{"formula": "HfSi5N8", "sg": "F-43m", "xc": "GLLB-SC", "orientationally averaged effective hole mass (harmonic average) [m0]": 1.494}
{"formula": "alpha-Sn2P2O7", "sg": "P21/c, #14", "xc": "PBEsol", "orientationally averaged effective hole mass (harmonic average) [m0]": 1.119}
{"formula": "Al4SiO4", "sg": "Cmc21, #36", "xc": "PBEsol", "remark": "doubtful", "orientationally averaged effective hole mass (harmonic average) [m0]": 4.092}
{"formula": "CdZnS2", "sg": "P3m1, #156", "xc": "LDA", "orientationally averaged effective hole mass (harmonic average) [m0]": 0.436}
{"formula": "PdS6Br2", "sg": "P-1, #2", "case": "+0.5% [001] uniaxial strain", "xc": "r2SCAN+rVV10", "orientationally averaged effective hole mass (harmonic average) [m0]": 1.292, "strain energy [meV/atom]": 0.019, "applied uniaxial stress (σ > 0 for tension) [GPa]": 0.091}
{"formula": "BaS", "sg": "Pm-3m", "xc": "PBEsol", "orientationally averaged effective hole mass (harmonic average) [m0]": 0.426}
{"formula": "Mg2SnS4", "sg": "I-42m, #121", "xc": "SG4", "orientationally averaged effective hole mass (harmonic average) [m0]": 0.703, "polycrystalline shear modulus in the Voigt-Reuss-Hill approximation [GPa]": 11.41, "polycrystalline Young's modulus (Hill) [GPa]": 30.01, "elastic modulus C11 [GPa]": 36.23, "elastic modulus C12 [GPa]": 17.98}
{"formula": "Hf2N2Se", "sg": "P63/mmc, #194", "case": "(0001)-plane biaxial strain: +1.6%, cell clamped out of plane", "xc": "PBEsol", "orientationally averaged effective hole mass (harmonic average) [m0]": 0.397, "strain energy [meV/atom]": 9.279, "mean in-plane stress (negative in compression) [GPa]": 6.419}
{"formula": "C4H20Cl6Ir2O6", "sg": "P-1, #2", "case": "(001) biaxial strain, ε = -0.8%", "xc": "r2SCAN+D3(BJ)-ATM", "remark": "doubtful", "orientationally averaged effective hole mass (harmonic average) [m0]": 8.108}
{"formula": "CClN", "sg": "Pmmn, #59", "case": "under 1.5 GPa pressure", "xc": "rVV10", "remark": "doubtful", "orientationally averaged effective hole mass (harmonic average) [m0]": 2.372}
{"formula": "As", "sg": "R-3m", "xc": "r2SCAN+D3(BJ)", "orientationally averaged effective hole mass (harmonic average) [m0]": 1.078, "experimental value": "As (orthorhombic black-phosphorus type, Cmce): hole mass 0.61 m_e (along a, 90 K, NanoARPES)"}
{"formula": "C8H12S4", "sg": "P-1", "xc": "r2SCAN+D3(BJ)-ATM", "orientationally averaged effective hole mass (harmonic average) [m0]": 2.029}
{"formula": "RbLiTeBr4Cl2", "sg": "C2, #5", "xc": "PBEsol", "remark": "doubtful", "orientationally averaged effective hole mass (harmonic average) [m0]": 4.934}
{"formula": "C2MgN2Se2", "sg": "P21/c, #14", "xc": "rVV10", "orientationally averaged effective hole mass (harmonic average) [m0]": 0.937}
{"formula": "BaSr2Bi2O6", "sg": "I4/mmm, #139", "xc": "PBEsol", "orientationally averaged effective hole mass (harmonic average) [m0]": 0.235}
{"formula": "K2Ga2As3", "sg": "P21/c, #14", "case": "+0.75% [100] uniaxial strain", "xc": "GAM", "orientationally averaged effective hole mass (harmonic average) [m0]": 0.402}